Zr4CoPt (space group P4/mcc), (101) surface, 8.3 Å film
functional: DFT (r2SCAN)
E_vac − EF: 3.57 eV

LaIn2S4 (space group Cmmm)
functional: r2SCAN-L
remark: doubtful: it includes the strain energy of another functional's geometry
formation enthalpy: -1.15 eV/atom

Mn3WO6 (space group R3), neutral Mn vacancy (site 2 of 3), 40-atom cell
functional: hybrid DFT (HSE06)
calculated width of the largest electronic gap close to EF: 2.693 eV
calculated occupied-unoccupied gap: 2.693 eV
net magnetic moment of the simulation cell (spin only): 17 μB
maximum site-projected spin moment: 4.429 μB

Mn2Ir, thin film exposing the (010) face, about 7 Å thick, with Co for the outermost Ir
functional: hybrid DFT (HSE06)
mean density of states in a window of roughly ±0.2 eV centred on EF: 0.308 states/eV per atom
spin polarization near the Fermi level: -5.63 %
maximum site-projected spin moment: 4.177 μB

Ag2CuSnSe4 (space group I-42m, No. 121), neutral Cu-on-Ag antisite defect, 32-atom cell, from the pure elements
functional: DFT (PBEsol)
ΔEf: -0.23 eV

CoNi2 (space group Immm, No. 71), neutral Co-site vacancy, 27-atom cell, Ni-rich
functional: DFT (r2SCAN)
ΔEf: 1.91 eV

HfV2Ga4 (space group I4/mmm, No. 139), (101) facet, 8.0 Å film
functional: DFT (r2SCAN)
mean NN distance: 2.541 Å
slab thickness between the outermost nuclei: 6.521 Å
separation of the closest pair of atoms: 2.369 Å

Sr2CN2F2 (space group P-3m1, No. 164), (11-20) facet, 10.0 Å film
functional: hybrid DFT (HSE06)
IP: 4.63 eV

CoPtNi3Al5 (space group P4mm)
functional: DFT (r2SCAN)
lattice constant a: 2.855 Å
length of lattice vector c: 14.95 Å

Co5Pt3Pd2 (space group P4/mmm)
functional: PBEsol+DMFT
highest long-lived on-site d-electron moment in the paramagnetic (PM) phase: 1.841 μB
largest equal-time local magnetic moment of any d shell: 1.961 μB

Li3NbO4 (space group Pmn2_1, No. 31), neutral O interstitial, 32-atom cell, from the pure elements
functional: DFT (r2SCAN)
ΔEf: 1.19 eV

Hf3In4 (space group P4/mbm), (100) surface, 15.2 Å film
functional: DFT (r2SCAN)
mean density of states in a window of roughly ±0.2 eV centred on EF: 0.907 states/eV per atom

CrNi4 (space group I4/m, No. 87), (110) facet, 3.9 Å film
functional: MACE-MPA-0 (machine-learned potential)
surface formation energy: 2.59 J m⁻²

La3Ru2 (space group R-3c, No. 167)
functional: r2SCAN+SOC
mean density of states in a window of roughly ±0.4 eV centred on EF: 0.601 states/eV per atom

TiSn3S8 (space group P3m1, No. 156), neutral S-site vacancy (site 1 of 8), 48-atom cell
functional: EV93
net magnetic moment of the simulation cell (spin only): 2 μB
maximum site-projected spin moment: 0.553 μB

La2Zn2AsSbO2 (space group P4mm)
functional: hybrid DFT (HSE06)
remark: doubtful: it includes the strain energy of another functional's geometry
formation enthalpy: -1.94 eV/atom

TaMoS2Se2 (space group P2/m, No. 10), nanosheet, 3 layers
functional: DFT (LDA)
remark: doubtful
E_vac − EF: 6.11 eV

NbRh (space group Pmma), Cd substituting for Rh (site 1 of 2), 1 in 12
functional: DFT (PBEsol)
energy of substitution: 1.64 eV

Ga2Al8P4Sb5As (space group C2, No. 5)
functional: DFT (r2SCAN)
electron effective mass m*: 0.24 mₑ

Ru5Pt7 (space group Cm, No. 8), neutral Pt-site vacancy (site 1 of 7), 36-atom cell, Pt-rich
functional: DFT (r2SCAN)
ΔEf: 1.45 eV

4H-SnS2
functional: rVV10+SOC
calculated width of the largest electronic gap close to EF: 0.854 eV
calculated occupied-unoccupied gap: 0.854 eV
measured: band gap = 2.22 eV (4-layer polytype, optical absorption)

Mn10B4GaGe (space group I422, No. 97)
functional: DFT (LDA)
net spin moment: 0.97 μB/atom

SmVO3 (space group Pnma, No. 62)
functional: DFT (r2SCAN)
mean density of states in a window of roughly ±0.4 eV centred on EF: 0.720 states/eV per atom
spin polarization near the Fermi level: 99.47 %
maximum site-projected spin moment: 5.195 μB

Nb3B4 (space group C2/m, No. 12), vanadium substitutional on Nb (7-fold site), 1 in 15
functional: DFT (PBEsol)
energy of substitution: 0.19 eV

CaLaPd4Ge2 (space group P-6m2, No. 187), (11-20) facet, 4.3 Å film
functional: PET-OMat-S (machine-learned potential)
surface formation energy: 0.80 J m⁻²

USi3 (space group Pm-3m, No. 221), (111) facet, 11.5 Å film
functional: N12
remark: doubtful: it includes the strain energy of another functional's geometry
surface formation energy: 1.93 J m⁻²

Ba3RuN3 (space group P6_3/m, No. 176), neutral N-site vacancy, 28-atom cell, from the pure elements
functional: SOGGA
remark: doubtful: it includes the strain energy of another functional's geometry
ΔEf: 1.65 eV

Au3Sn4, thin film exposing the (100) face, about 8 Å thick (on the ordered crystal's own axes)
functional: DFT (PBEsol)
mean density of states in a window of roughly ±0.2 eV centred on EF: 0.512 states/eV per atom

IrCuB (space group Fdd2, No. 43), (100) facet, 8.6 Å film
functional: DFT (PBEsol)
mean density of states in a window of roughly ±0.2 eV centred on EF: 0.364 states/eV per atom

MgRuO4 (space group P2/c), (001) surface, 5.0 Å film
functional: optB86b-vdW
calculated band gap: 0.00 eV

Sc2S3 (space group C2/c), (010) surface, 21.7 Å film
functional: SevenNet-0 (machine-learned potential)
surface formation energy: 0.48 J m⁻²

NiCuIn4, thin film exposing the (101) face, about 7 Å thick ({111} on the underlying cubic axes), with Sn for the outermost In
functional: hybrid DFT (HSE06)
mean density of states in a window of roughly ±0.2 eV centred on EF: 0.375 states/eV per atom